Calculated properties

Compound	Space group	System	Theory	Remark	Result	measured
(100)-oriented monoclinic Pt-Ag compound Pt6Ag5 surface	C2/m	slab thickness = 22.1 Å	DFT-PBEsol	-	WF 5.35 eV	-
trigonal barium molybdenum tungsten oxide BaMoWO6	P312	-	vdW-DF-C09	-	net magnetization 0.22 Bohr magnetons per atom	-
hexagonal Ti2PBi	P6_3/mmc	-	DFT-PBEsol	-	C33 175.5 GPa; C44 105.1 GPa; ν (Hill average) 0.261; polycrystalline longitudinal sound velocity 5.129 km s⁻¹; aggregate shear-wave velocity VS 2.917 km s⁻¹; θD from the mean sound velocity 366.6 K	-
YSc4O	Cmcm	-	DFT-PBEsol	doubtful: it relaxed to a cell whose proportions differ from the given one's by over 8%	density of electronic states g(E) within roughly 0.4 eV on either side of the Fermi level 1.114 states/eV per atom	-
orthorhombic La-Pd-Ni compound LaPdNi4	Cmmm	neutral Ni-site vacancy (V(Ni)) (8-fold site), 36-atom host supercell, chemical potentials taken from the elemental phases	MACE-MPA-0 (machine-learned potential)	doubtful: a label or description may not fit the structure that was computed	formation enthalpy 1.44 eV	-
paraelectric barium aluminate	-	substitutional Br impurity at the O site (Br(O)) (5-fold site), 4.17% Br doping	DFT-r2SCAN	-	calculated widest DOS gap near the Fermi level EF 2.820 eV; calculated gap between the highest occupied and lowest unoccupied levels 1.083 eV	BaAl2O4 (P63): optical gap 6.5 eV (roughly, at 10 K, by ultraviolet excitation spectroscopy, on a powder)
CaLa2Zn	Immm	-	DFT-r2SCAN	-	cell volume per atom 31.5 Å3/atom	-
NbWS3Se	-	substitutional Br impurity at the Se site (Br(Se)) in a sheet, substituted fraction x = 1/6	DFT-r2SCAN	-	lattice parameter a 3.312 Å; b-axis lattice constant 5.737 Å; vertical distance between the top and bottom atoms 3.349 Å; doped-site bond distance d_avg, averaged over the 3 nearest neighbours 2.651 Å; relative change in area per atom -0.001 %	-
1T-titanium diselenide	-	substitutional Ir impurity at the Ti site (Ir(Ti)), substituted fraction x = 1/9	DFT-HSE06	doubtful: it includes the strain energy of another functional's geometry	ΔE_sub 2.84 eV	-
monoclinic Sn2GeSi3N8	Cc	-	DFT-r2SCAN	-	effective mass of electrons 0.38 m_0	-
(110)-oriented tetragonal Yb-Au compound YbAu2 surface	I4/mmm	slab thickness = 12.9 Å	DFT-r2SCAN	doubtful	density of electronic states g(E) within roughly 0.2 eV on either side of the Fermi level 3.737 states/eV per atom	-
NiYb	Pnma	(010) surface, 5.8 Å film	DFT (LDA)	doubtful: it includes the strain energy of another functional's geometry	surface formation energy 1.35 J/m²	-
Sc2Au3Ag	P4mm	(110) surface, 9.9 Å film	HSEsol	doubtful: it includes the strain energy of another functional's geometry	surface formation energy 1.36 J/m²	-
(10-10)-oriented rhombohedral Y-Pd-Ag-Ga compound Y4PdAg2Ga surface	R-3m	slab thickness = 4.3 Å	DFT-r2SCAN	-	density of electronic states g(E) within roughly 0.2 eV on either side of the Fermi level 1.002 states/eV per atom	-
hexagonal tantalum tungsten carbide Ta2W3C5	P-6m2	substitutional Nb impurity at the Ta site (Nb(Ta)), 12.5% Nb doping	DFT-HSE06	-	density of electronic states g(E) within roughly 0.4 eV on either side of the Fermi level 0.322 states/eV per atom	-
CaGaI3	C2/m	(110) surface, 19.4 Å film	LAK	-	E_vac − E_VBM 6.02 eV	-